First-principles data

stannite Cu2MnSnS4 / DFT-PBE / net magnetization: 0.6 μB/atom; vs measured: saturation moment per atom 0.5875 μB (in a saturating field, 1.4 K, vibrating-sample magnetometry)
pyrophanite (MnTiO3), -4.5% biaxial strain in the (0001) plane / rSCAN / net magnetization: 0.0 μB/atom